{"compound": "Al₃B₃N₅As", "space_group": "Amm2", "method": "rev-vdW-DF2", "atomic volume [Å³ per atom]": 11.8}
{"compound": "Bi₂SbS₃", "space_group": "P3m1", "method": "PBE+rVV10L", "atomic volume [Å³ per atom]": 27.0}
{"compound": "Mg₄Zn₃O₇", "space_group": "R3̄m", "system": "R-3m order with 14% unlike pairs", "method": "PBE", "atomic volume [Å³ per atom]": 9.9}
{"compound": "Ti₄CN₃", "space_group": "R3̄m", "system": "-1.5% biaxial strain in the (0001) plane", "method": "PBE", "atomic volume [Å³ per atom]": 9.5}
{"compound": "B₂Nb₂SO₇", "space_group": "Cm", "method": "PET-OMat-S (machine-learned potential)", "atomic volume [Å³ per atom]": 10.5}
{"compound": "α-Na₂MoO₄", "system": "-0.5% uniaxial strain along [001]", "method": "PBEsol", "atomic volume [Å³ per atom]": 13.4, "measured": "unstrained Na2MoO4 (Fd-3m): volume = 13.50 Å³/atom (298 K, diffraction)"}
{"compound": "NbP", "space_group": "P6̄m2", "system": "+1% biaxial strain in the (0001) plane", "method": "SCAN", "atomic volume [Å³ per atom]": 16.1}
{"compound": "NbCr₂RuCN", "space_group": "Pm", "system": "+2% biaxial strain in the (001) plane", "method": "PBE", "atomic volume [Å³ per atom]": 11.5}
{"compound": "LaLuO3", "space_group": "P3m1", "system": "+2% biaxial strain in the (0001) plane", "method": "MACE-MPA-0+D3(BJ) (machine-learned potential)", "atomic volume [Å³ per atom]": 14.5}
{"compound": "SnGe₃S₂Se₂", "space_group": "Pm", "system": "+2.4% biaxial strain in the (001) plane", "method": "optB88-vdW", "atomic volume [Å³ per atom]": 25.7}
{"compound": "IrSn2", "space_group": "Fm-3m", "method": "r²SCAN", "atomic volume [Å³ per atom]": 21.6, "measured": "volume = 21.22 Å³/atom (diffraction)"}
{"compound": "PbMg₂SeTe₂", "space_group": "Imm2", "system": "-1% uniaxial strain along [010]", "method": "r²SCAN", "atomic volume [Å³ per atom]": 35.3}